compound	space group	case	functional	remark	calculated smallest direct gap [eV]	lab value
α-Dy₂S₃	-	r2SCAN-optimized structure	TASK	4f levels left out	1.71	band gap = 1.77 eV (orthorhombic)
CaMg2Bi2	P-3m1	on the r2SCAN+rVV10 structure	DD-r2SCANH with spin-orbit coupling	-	0.91	-
AlSb	-	-	DFT-PBEsol	-	1.46	smallest direct gap = 2.22 eV (300 K)
1T-PtS2	P-3m1	on the r2SCAN+rVV10 structure	HSE06 with spin-orbit coupling	-	1.69	-
orthorhombic SnSe	Pnma, No. 62	r2SCAN+rVV10 optimized structure	an optimally tuned hybrid with spin-orbit coupling	-	1.33	smallest direct gap = 1.07 eV (orthorhombic (GeS-type, Pnma), single crystal, 20 K, photoreflectance)
Ga₄SnS₇	Pc, No. 7	-	BLYP	-	2.00	band gap = 3.1 eV
RbCuZrSe3	Cmcm	on the r2SCAN+rVV10 structure	HSE06 with spin-orbit coupling	-	0.94	band gap = 0.95 eV (diffuse reflectance)
skutterudite IrAs₃	-	-	B3LYP	-	0.80	-